compound; space group; lab value; functional; remark; static dielectric constant
NaCl-type BaO; -; static permittivity = 34 (298 K); PBE0; -; 61.4
F12 H24 N6 O12 S3 Sb4; #143; static permittivity = 7.6 (single crystal, along a, independent of temperature); LDA; -; 9.0
I1 K1 O4; #88; static permittivity = 5.09 (scheelite structure, polycrystal, 298 K); BLYP; -; 6.7
tetragonal spinel LiZnNbO4; P4322; static permittivity = 14.6 (powder, microwave resonance at 8.7 GHz); LDA; -; 16.2
rock-salt CaO; Fm-3m; static permittivity = 11.8 (283 K, at 2 MHz); r2SCAN+D3; -; 13.5
triclinic ZnMoO4; -; static permittivity = 8.67 (ceramic, microwave frequency); GGA-PBEsol; -; 9.1
Gd-211 (BaGd2CuO5); -; static permittivity = 16 (at 11.05 GHz); GGA-PBE; -; 26.0
Nb1 O6 Sr2 Y1; #14; static permittivity = 32 (ceramic, microwave frequency); r²SCAN; -; 30.7
Ba2TiGe2O8; Cmm2; -; revPBE+D3; -; 22.3
chalcopyrite ZnSiP2; #122; static permittivity = 11.2; RPBE; -; 12.4
cubic BaF2; -; static permittivity = 7.33 (fluorite); GGA-PBEsol; -; 8.5
columbite CoNb2O6; -; static permittivity = 20.5 (ceramic, microwave frequency); r2SCAN, with HSE06's ε∞; -; 24.5
Bi2 Mo2 O9; #14; static permittivity = 38 (ceramic, at microwave frequency); BLYP; -; 41.2
Ba1 Ga2 O8 Si2; #15; Ba1 Ga2 O8 Si2 (phase not stated): static permittivity = 7.6 (ceramic, at microwave frequency); PBE+D3; -; 8.4
tetragonal BaMoO4; -; static permittivity = 8.6 (polycrystal, microwave dielectric measurement); HSE; -; 9.9
zircon (ZrSiO4); -; static permittivity = 12 (zircon, 293 K); r2SCANh; -; 12.0
orthorhombic CuGeO3; -; -; LDA; -; 11.1
rock-salt SrO; #225; static permittivity = 13; r2SCAN0; -; 15.3
Ba3 Mg1 Nb2 O9; #164; static permittivity = 32 (perovskite, ceramic, at about 10 GHz); r2SCAN+D4; -; 37.3
wurtzite AlN; -; static permittivity = 8.5 (hexagonal); revPBE; -; 8.9
Li2SO4·H2O; #4; static permittivity = 10 (single crystal, thickness direction of transducer element); PBE0; -; 5.0
scheelite-type PbWO4; -; static permittivity = 21.4 (ceramic, microwave frequency); r²SCAN; -; 22.9
Eu1 F2; #225; static permittivity = 7.52 (fluorite, 4 K); PBEsol+U; on the crystal relaxed again in that; 8.3
thenardite (Na2SO4); -; static permittivity = 7.9 (298 K); revPBE+D3; -; 5.4